compound; symmetry; system; observed; functional; remark; result
trigonal Ga₃InSeS₃; P3m1; -1% [0001] uniaxial strain; -; PBE+D3(BJ); doubtful; mean electronic relative permittivity 7.127
trigonal BAl₂N₃; P3m1; -; -; DFT-PBEsol; -; mean electronic relative permittivity 4.856
trigonal TiCe₂O₆; P3̄m1; -; -; DFT-PBEsol; doubtful; "mean electronic relative permittivity 8.778; long-wavelength refractive index (mean over directions) 2.963"
spinel Zr₃N₄; -; -; Zr3N4 (phase not stated): refractive index = 3.2; DFT-PBEsol; doubtful; "mean electronic relative permittivity 11.04; long-wavelength refractive index (mean over directions) 3.323"
tetragonal AlScN₂; P4/mmm; -; -; DFT-PBEsol; doubtful; "mean electronic relative permittivity 10.24; long-wavelength refractive index (mean over directions) 3.200"
Li2TiSiO5; P4/nmm; +1.5% biaxial strain in the (001) plane; -; DFT-PBEsol; -; "mean electronic relative permittivity 3.645; long-wavelength refractive index (mean over directions) 1.909; birefringence (extraordinary less ordinary index) -0.057"
SnCoNb half-Heusler; -; -; -; DFT-PBEsol; doubtful; "mean electronic relative permittivity 24.02; long-wavelength refractive index (mean over directions) 4.901"
cubic Na₃AsS₄; P4̄3m; constrained to the Na₃TaS₄ lattice; -; DFT-PBEsol; -; "mean electronic relative permittivity 2.292; long-wavelength refractive index (mean over directions) 1.514; birefringence (extraordinary less ordinary index) 0.000"
WMoS2Se2; P-6m2; +1% biaxial strain in the (0001) plane, other dimensions held; -; PBE+D3(BJ); doubtful; mean electronic relative permittivity 13.32
β-Si₃N₄; -; relaxed from P63/m; electronic permittivity = 4; PBE+D3(BJ); -; mean electronic relative permittivity 4.251
TiGeO4; Cmmm; +1% biaxial strain in the (100) plane; -; DFT-PBE; doubtful; mean electronic relative permittivity 6.124
trigonal HfSiC₂; P3m1; -1.5% biaxial strain parallel to (112̄0); -; DFT-PBE; doubtful; "mean electronic relative permittivity 13.39; long-wavelength refractive index (mean over directions) 3.659"
monoclinic PbSi₇C₈; Pm; -; -; DFT-PBEsol; doubtful; "mean electronic relative permittivity 8.070; long-wavelength refractive index (mean over directions) 2.841"
2D layered Cs₃Sb₂I₉; -; -; -; DFT-PBE; -; "mean electronic relative permittivity 5.140; long-wavelength refractive index (mean over directions) 2.267"
NaCl-type YbSe; -; -; -; DFT-PBE; -; "mean electronic relative permittivity 5.811; long-wavelength refractive index (mean over directions) 2.410; birefringence (extraordinary less ordinary index) 0.000"
defect chalcopyrite Ga₂HgSe₄; I4̄; +0.75% [001] uniaxial strain; -; DFT-PBEsol; doubtful; "mean electronic relative permittivity 9.050; long-wavelength refractive index (mean over directions) 3.008"